rev-vdW-DF2 run on ITe₃Zr₂ (P3m1) finished: volume = 30.8 Å³/atom
GGA-PBE run on IrNTi₃ (I4/mcm) finished: lowest plasma frequency of any direction = 3.16 eV, highest plasma frequency of any direction = 3.87 eV, root-mean-square Fermi velocity = 3.79 10⁵ m/s, resistivity times mean free path = 16.6 10⁻¹⁶ Ω m², resistivity times mean free path, along the best axis = 14.1 10⁻¹⁶ Ω m², resistivity times mean free path, along the worst axis = 18.2 10⁻¹⁶ Ω m²
r2SCAN meta-GGA run on Li₃PdRh (R3̄m) finished: calculated band gap = 0.00 eV
r2SCAN meta-GGA run on Cu2InGaS4 (I-42m) finished: net magnetic moment = 0.00 μB/atom
r2SCAN meta-GGA run on BaHgSn (P63/mmc) finished: density = 7.38 g/cm³, energy above competing phases = -28 meV/atom, cohesive energy = 2.62 eV/atom, states at Fermi level = 0.07 per eV per atom
GGA-PBEsol run on ThNi2Si2 (I4/mmm) finished: formation energy = -0.91 eV/atom
r2SCAN meta-GGA run on CRe₂ (P6₃/mmc) finished: volume = 11.5 Å³/atom
r²SCAN+rVV10 run on silver tetraiodomercurate(II) (P4̄2m) finished: volume = 36.6 Å³/atom; vs measured: volume 36.41 Å³/atom (diffraction)
Boltzmann equation in PET-OMat, on a structure that the potential relaxed and DFT didn't run on CeN₂TeTh (P4/mmm), temperature: 300 finished: mean lattice thermal conductivity at 300 K by the Boltzmann equation in a learned potential = 7.39 W/(m K), lattice thermal conductivity in its best direction at 300 K by the Boltzmann equation in a learned potential = 10.35 W/(m K), lattice thermal conductivity in its worst direction at 300 K by the Boltzmann equation in a learned potential = 1.46 W/(m K), ratio of the best direction's lattice thermal conductivity to the worst's at 300 K by the Boltzmann equation in a learned potential = 7.11, mean lattice thermal conductivity with one isotope of each element at 300 K by the Boltzmann equation in a learned potential = 7.51 W/(m K), mean width of the phonons, as a share of their frequency, at 300 K by the Boltzmann equation in a learned potential = 1.5 %
GGA-PBEsol run on soda ash (Cc) finished: density = 2.56 g/cm³; vs measured: Na2CO3 (C2/m): density 2532 kg/m³, or 2.532 g/cm³ (293 K)
GGA-PBEsol run on vulcanite (copper(II) telluride) (Pmmn) finished: net magnetic moment = 0.00 μB/atom
r2SCAN meta-GGA run on M'-erbium tantalate finished: static dielectric constant = 16.4